Calculated properties

Formula & Symmetry & Case & experiment & Method & Result \\
\hline
intermetallic Ti2PdZn & P4/mmm & (001) in-plane biaxial strain of -3% & - & r²SCAN & volume 15.2 Å³ per atom \\
rock salt SnTe & Fm-3m & - & shear modulus 20.8 GPa (isotropic average of measured elastic constants), Young's modulus 51.2 GPa (ultrasonic pulse echo), C11 109.3 GPa (cubic, 293 K), C12 2.1 GPa (298 K), C44 9.7 GPa (single crystal), Poisson's ratio 0.3 (ultrasonic pulse echo) & PET-OMAD-S (machine-learned potential) & shear modulus (Hill average) 21.71 GPa; Young's modulus (Hill average) 55.84 GPa; elastic constant C11 123.8 GPa; elastic constant C12 3.43 GPa; elastic constant C44 9.16 GPa; Poisson's ratio (Hill average) 0.286 \\